Computed values

3R-AgInO2
functional: HSE06 hybrid DFT
computed band gap: 1.63 eV
experiment: optical gap 2.1 eV (from a Tauc plot, at an unstated temperature, by diffuse reflectance, on a powder)

SmHfZr4GeNbO16 (space group P222_1)
functional: r2SCAN meta-GGA
remark: 4f moments left out
magnetic moment per atom: 0.00 μB per atom

Zn2TiGeN4 (space group I-4)
functional: HSE06, on the structure from r²SCAN, of the electrons alone, at long wavelengths
HSE06 birefringence: 0.048
index of refraction calculated with HSE06: 2.443

KB3Se5 (space group P2_1)
functional: r²SCAN+rVV10
E_form: -0.43 eV per atom

Cs2PbSnBi2 (space group Pnma)
functional: r2SCAN meta-GGA
shear modulus G: 3 GPa
E-modulus: 7 GPa

rocksalt KH
functional: r2SCAN meta-GGA
magnetic moment per atom: 0.00 μB per atom

Mg3VO4 (space group Pm-3m), temperature: 300, mass of: V, mass: 24.3
functional: Boltzmann equation in r²SCAN+U, with V's mass set to 24.3
remark: without scattering by spins
b-axis lattice thermal conductivity κ_l at room temperature from Boltzmann transport theory in r2SCAN+U, with one element assigned a different mass: 45.44 W/m-K
phonon thermal conductivity in the c direction at room temperature from the BTE with r2SCAN+U force constants and an artificial mass for one element: 45.44 W/m-K

Al2Ti2TaNbO12 (space group Pma2)
functional: Meep, on r²SCAN with the gap of HSE06
wire-grid extinction ratio (ER) at λ = 193 nm: 43.5 dB
TM transmittance of the wire-grid polarizer at 193 nm: 27 %

MgZn2O3 (space group Cmc21), temperature: 300
functional: r2SCAN meta-GGA
largest principal value of the r2SCAN BTE lattice thermal conductivity tensor at room temperature: 30.26 W/m-K
average lattice thermal conductivity κ_L at room temperature without isotope scattering (Boltzmann transport equation, r2SCAN): 28.15 W/m-K
four-phonon scattering rate of heat-carrying phonons normalized to their total rate at room temperature (Boltzmann equation, r2SCAN functional): 7.1 %
phonon mean-free-path at a normalised accumulated thermal conductivity of 0.5 at room temperature (Peierls–Boltzmann equation, r²SCAN): 133.5 nm
r2SCAN phonon thermal conductivity in the a direction at room temperature from Boltzmann transport theory: 24.80 W/m-K
b-axis lattice thermal conductivity at room temperature from the Boltzmann transport equation with r2SCAN: 24.40 W/m-K

Ba6Gd2Te3O18 (space group Immm)
functional: r2SCAN meta-GGA
density ρ: 6.65 g/cm³
formation energy with respect to competing phases: -50 meV/atom
cohesive energy (E_coh): 5.31 eV per atom

Ge6S7 (space group Cmcm)
functional: HSE06 hybrid DFT
computed smallest direct band-gap energy E_g,dir: 1.58 eV
computed electronic band gap E_g with SOC included: 1.49 eV

SrGa2O4 (space group C2)
functional: r2SCAN meta-GGA
E_form: -2.42 eV per atom

LaBi2 (space group C2/m)
functional: r2SCAN meta-GGA
logarithmic average phonon frequency ω_log in r2SCAN: 7.5 meV
intrinsic London penetration depth calculated with r²SCAN: 51 nm
r2SCAN superconducting coherence length in the clean limit: 2076 nm
twice the first moment of the Eliashberg function α²F(ω) in r2SCAN: 36 meV²

MgOs2O6 (space group C2/m)
functional: r2SCAN meta-GGA
density ρ: 8.51 g/cm³
formation energy with respect to competing phases: 50 meV/atom
cohesive energy (E_coh): 5.42 eV per atom

CsCuO (space group Cmcm), temperature: 300
functional: Boltzmann equation in PET-MAD, on a structure that the potential relaxed and DFT didn't
directionally averaged lattice contribution to the thermal conductivity at room temperature (MLFF + BTE): 1.04 W/m-K
lattice contribution to the thermal conductivity at room temperature, maximum over all directions (Boltzmann transport, machine-learnt potential): 1.87 W/m-K
smallest principal value of the MLIP-based BTE lattice thermal conductivity tensor at room temperature: 0.51 W/m-K
max/min LTC anisotropy at room temperature (MLIP-BTE): 3.70
κ_L,avg (300 K, isotopically pure, BTE, MLIP): 1.05 W/m-K
mode-averaged relative phonon linewidth ⟨Γ/ω⟩ (MLFF + BTE, 300 K): 7.74 %

LaIrTe (space group F-43m)
functional: r2SCAN meta-GGA
density ρ: 9.83 g/cm³
formation energy with respect to competing phases: 346 meV/atom
cohesive energy (E_coh): 5.40 eV per atom

LiTi4N4 (space group I4/m)
functional: DFT (PBEsol)
magnetic moment per atom: 0.00 μB per atom

half-Heusler LuPtSb
functional: r²SCAN+rVV10
density ρ: 12.08 g/cm³
formation energy with respect to competing phases: -206 meV/atom
cohesive energy (E_coh): 5.80 eV per atom

monoclinic As2Te3
functional: vdW-DF3-opt2
E_form: -0.01 eV per atom
experiment: formation enthalpy -37.656 kJ/mol (298.15 K)

TlInSe2 (space group Fd-3m)
functional: r2SCAN meta-GGA
static dielectric constant κ: 35.9

CdGa6As4Se4 (space group P-42m)
functional: DD-r²SCANH with spin-orbit coupling
excess of the smallest direct bandgap over the fundamental bandgap at the DD-r2SCANH level: 0.00 eV

CrHfAsO6 (space group P-31c)
functional: r²SCAN+U
density ρ: 7.11 g/cm³
formation energy with respect to competing phases: 16 meV/atom

CaBe3O4 (space group P-62c), (0001) surface
functional: r2SCAN meta-GGA
surface energy per unit area: 1.00 J/m2

Sb3O3(BO3) (space group P63/m)
functional: HSE06 hybrid DFT
remark: without LO-TO splitting
top zone-centre optical mode: 1321 cm-1